Compound, Symmetry, System, Functional, Remark, Result, observed
Ge2SO3, Cm, -, r²SCAN+rVV10, -, formation energy from the elements -1.24 eV atom⁻¹, -
Fe3Al, Fm-3m, -, DFT (LDA), -, DOS near EF (about ±0.2 eV) 1.267 states/eV per atom; avg. Fermi velocity vF 1.513 10⁵ m/s; degree of spin polarisation around EF 50.48 %, -
InGa2SbAs2, Cm, -, DFT (LDA), -, formation energy from the elements -0.21 eV atom⁻¹, -
Tl3SbS3, Cm, -, DFT (r2SCAN), without LO-TO splitting, highest Γ-point phonon frequency 291 1/cm, "Tl3SbS3 (R3m): highest zone-centre phonon = 326 cm⁻¹ (powder, 77 K, infrared absorption)"
ordered Hf0.5Zr0.5B2, P6/mmm, -, PET-OMAD-S (machine-learned potential), -, volume per atom 9.9 Å³/atom, -
AlB2-type TiB2, P6/mmm, -, optB88-vdW, -, volume per atom 8.6 Å³/atom, volume = 8.59 Å³/atom (diffraction)
infinite-layer CaCuO2, -, -2% [100] uniaxial strain, DFT (PBEsol), -, volume per atom 11.4 Å³/atom, -
FeRuAl4, Cmmm, -, RPA@r²SCAN, -, mixing energy relative to RuAl2 and FeAl2 in the I4/mmm structure 19.12 meV per atom, -
MgZr2Ir3, P4/mmm, -, DFT (PBEsol), -, volume per atom 16.7 Å³/atom, -
In2AlAs3, Cm, -, DFT (PBEsol), without LO-TO splitting, highest Γ-point phonon frequency 247 1/cm, -
BeCd3Te4, R3m, -, r²SCAN0, -, calculated Eg (direct) 2.787 eV, -
Ba3Rh6ZnCd2, C2/m, -, PET-OMat-S (machine-learned potential), -, formation energy from the elements -0.18 eV atom⁻¹, -
Hf2ZrIr6Pt3, C2/m, -, DFT (r2SCAN), -, minimum distance from Zr to its nearest neighbors 2.793 Å; first-shell Zr bond distance (max.) 2.825 Å, -
MgSc2Ru, P4/mmm, -, MACE-MPA-0 (machine-learned potential), -, formation energy from the elements -0.39 eV atom⁻¹, -
Hf3SiO8, I-42m, -, DFT (LDA), doubtful: it includes the strain energy of another functional's geometry, formation energy from the elements -3.75 eV atom⁻¹, -
AgAuS2, C2/m, -1% [100] uniaxial strain, DFT (LDA), without LO-TO splitting, highest Γ-point phonon frequency 319 1/cm, -